Simulation summary

PBE predicts that Fe2Co3Ag3 (P4mm) (+2.4% uniaxial strain along [100]) has a mean density of states in a window of roughly ±0.2 eV centred on EF of 0.788 states/eV per atom, a max. atomic spin moment ms of 2.940 Bohr magnetons, an E_strain of 1.985 meV atom⁻¹ and an applied uniaxial stress (σ > 0 for tension) of 2.029 GPa.
PBE gives Mg2Cd3HgTe6 (Cm) (+3% equibiaxial strain in (100)) a lattice parameter a of 19.50 Å, a lattice parameter b of 4.813 Å, a c of 9.600 Å, a crystal density of 5.141 g cm⁻³, an average nearest-neighbor distance ⟨dNN⟩ of 2.860 Å and a shortest Te–X distance (X in the first shell) of 2.840 Å.
In the lab, BiB3O6 (monoclinic, C2) shows a = 7.116, b = 4.993, c = 6.508 Å (crystal structure from earlier work, on the paper's own axes). PBE predicts that alpha-BiB3O6 (+1.5% equibiaxial strain in (100)) (remark: doubtful) has a lattice parameter b of 5.660 Å.
r2SCAN predicts that TiSiC2 (P3m1) (-2% equibiaxial strain in (0001)) has a V/N of 11.4 A^3/atom.
rigid-ion Morse (force field) gives ordered Ge0.5Si0.5O2 (P6_3) (-1.5% equibiaxial strain in (0001)) a V/N of 18.4 A^3/atom.
PBE predicts that CdZrCSe (P3m1) (uniaxial [0001] strain of -2%) has a frequency of the lowest Γ-point optical mode (negative values denote imaginary frequencies) of 74.11 1/cm.
PBEsol predicts that ZnSiN2 (R3m) has a reciprocal of the direction-averaged inverse hole effective mass of 0.549 mₑ.
PBE predicts that Pb2NbSnO6 (P4/mmm) has a V/N of 14.1 A^3/atom.
PBEsol predicts that CdZnTe2 (R3m) (remark: without LO-TO splitting) has a top zone-centre optical mode of 177 1/cm.
When ScFe2 (Fd-3m) is measured, the volume is 14.53 Å³/atom (diffraction). PBE predicts that MgCu2-type ScFe2 has a V/N of 14.0 A^3/atom.
optB88-vdW gives TiAlAs (Fdd2) (+2.4% biaxial strain in the (001) plane) a calculated energy gap of 0.00 eV.
r2SCAN gives a sheet of HfSn2S5Se a calculated Eg (direct) of 1.621 eV.
SevenNet-0+D3(BJ) (machine-learned potential) gives KNa4LiSb2 (R-3m) (remark: without LO-TO splitting) a top zone-centre optical mode of 387 1/cm.
GFN1-xTB (tight binding) gives ZrSi4C5 (I-4) a C33 of 262.1 GPa, a C44 of 104.8 GPa, a Poisson's ratio (Hill) of 0.311, a polycrystalline P-wave velocity of 8.967 km/s, a transverse acoustic velocity vT in polycrystalline form of 4.692 km/s and a θD from the mean sound velocity of 680.9 K.
SevenNet-0 (machine-learned potential) gives Mn5Pt2Pd3 (P2/m) (+3.6% equibiaxial strain in (010)) an E_strain of 16.30 meV atom⁻¹ and an average in-plane stress (tensile positive) of 5.262 GPa.
PBE gives CdBeSSe (P3m1) an effective mass of electrons of 0.16 mₑ.
When unstrained PdMn (CuAuI type, P4/mmm) is measured, the ordered moment is 4.4 μB (for Mn, 298 K, neutron diffraction). PBE predicts that CsCl-type PdMn (+1.5% equibiaxial strain in (110)) has a mean density of states in a window of roughly ±0.4 eV centred on EF of 0.583 states/eV per atom and a max. atomic spin moment ms of 3.824 Bohr magnetons.
PBE predicts that ordered NiGe0.25Si0.75 (Pm) (+2.4% equibiaxial strain in (010)) has a mean density of states in a window of roughly ±0.2 eV centred on EF of 0.327 states/eV per atom and an average in-plane stress (tensile positive) of 1.263 GPa.
PBEsol gives HfZrSi2O8 (Cm) an ε(0) of 14.7.
MACE-MPA-0 (machine-learned potential) gives ErPt5 (P6/mmm) (uniaxial [11-20] strain of -1.6%) a V/N of 18.2 A^3/atom.
RPBE gives Li3LaBi2 (P-3m1) (+2% equibiaxial strain in (0001)) an E_strain of 4.847 meV atom⁻¹ and an average in-plane stress (tensile positive) of 1.468 GPa.
optB88-vdW predicts that YTaBr7Cl (P1) (-2.4% biaxial strain in the (100) plane) (remark: doubtful) has an effective mass of electrons of 1.95 mₑ.
PBEsol predicts that Pt4GeSi3 (Pmc21) has a formation energy of -0.67 eV per atom.
LDA predicts that Ga3Al3NSb5 (Pmm2) has a formation energy of -0.02 eV per atom.
PBEsol gives ScInYGaN4 (P2/m) (uniaxial [100] strain of +0.8%) a longest In–neighbour distance in the first coordination sphere of 2.435 Å and a strain averaged over the two transverse directions of -0.158 %.
PBE predicts that Ni2Ag3Cu2Ga (Pmmm) (-1% biaxial strain in the (001) plane) has a longest Cu–neighbour distance in the first coordination sphere of 2.757 Å.
PBE predicts that BaLaCu2O6 (P4/mmm) (remark: doubtful) has a mean density of states in a window of roughly ±0.2 eV centred on EF of 0.351 states/eV per atom.
PBE gives Li6MnCl8 (Fm-3m) a formation energy of -1.70 eV per atom.
SevenNet-l3i5 (machine-learned potential) gives HfTi3Se5O3 (Pmm2) a V/N of 20.0 A^3/atom.
PBEsol predicts that ordered Ta0.5Nb0.5P (P3m1) has a formation energy of -0.64 eV per atom.
PET-MAD-S 1.6 (machine-learned potential) gives MgS2 (R-3m) a V/N of 20.5 A^3/atom.
HSE06@PBE gives ordered Ga0.625Al0.375Se (P3m1) a calculated Eg (direct) of 1.997 eV.